Calculated properties

Formula, Symmetry, System, observed, Functional, Remark, Result
Ti4NiAl, "I422, #97", -, -, DFT-PBEsol, -, in-plane ρ0 × λ (⊥ c) 21.07 10⁻¹⁶ Ω m²; out-of-plane (c-axis) ρλ product 9.298 10⁻¹⁶ Ω m²; polycrystalline Poisson's ratio ν (Hill average) 0.434; aggregate compressional wave velocity VP 5.582 km s⁻¹; transverse sound velocity vt of the polycrystalline aggregate 1.901 km s⁻¹; elastic Debye temperature θD 258.1 K
Hf2N2S, "P-3m1, #164", -, -, CHGNet 0.3.0 (machine-learned potential), -, volume per atom 14.5 Å3/atom
CsAcO2, "P63/mmc, #194", -, -, DFT-r2SCAN, without LO-TO splitting, top zone-centre optical mode 401 cm⁻¹
Mg2PH, "R-3m, #166", -, -, SCAN, doubtful, reciprocal of the direction-averaged inverse hole effective mass 0.483 m₀
LiRuBr4, I-4, -, -, DFT-PBEsol, "doubtful: a missing or small moment may come from starting with too little spin, or none", largest atomic spin magnetic moment 0.669 Bohr magnetons
Ga5Al2PAs6, "R3m, #160", -, -, DFT (LDA), -, reciprocal of the direction-averaged inverse hole effective mass 0.120 m₀
TiAs, P-6m2, -3% biaxial strain in the (0001) plane, -, DFT-PBEsol, -, lowest optical phonon frequency at Γ (imaginary shown as negative) 252.6 cm⁻¹
Cs2Sb2SSe3, "P1, #1", -, -, PET-OMAD-S (machine-learned potential), -, Voigt–Reuss–Hill shear modulus 6.01 GPa; Hill-averaged Young's modulus 15.53 GPa; ω_max(Γ) of the simulation cell 316.5 cm⁻¹; polycrystalline Poisson's ratio ν (Hill average) 0.293; aggregate compressional wave velocity VP 2.215 km s⁻¹; transverse sound velocity vt of the polycrystalline aggregate 1.198 km s⁻¹
CuRhO2, "P63/mmc, #194", -, "CuRhO2 (R-3m): optical gap = 1.9 eV (roughly, at an unstated temperature, by diffuse reflectance, on a powder)", M05-2X, -, calculated band-gap energy 5.75 eV
Cd4Zn2SeS3Te2, C2, -, -, DFT-PBEsol, -, bulk modulus B0 56 GPa
InPCl6, P312, -, -, BEEF-vdW, -, volume per atom 27.6 Å3/atom
BeZn4SeTe4, "R3m, #160", -, -, DFT-PBEsol, -, reciprocal of the direction-averaged inverse hole effective mass 0.235 m₀; Voigt–Reuss–Hill shear modulus 26.99 GPa; Hill-averaged Young's modulus 69.47 GPa; second-order elastic constant C11 94.65 GPa; second-order elastic constant C12 35.66 GPa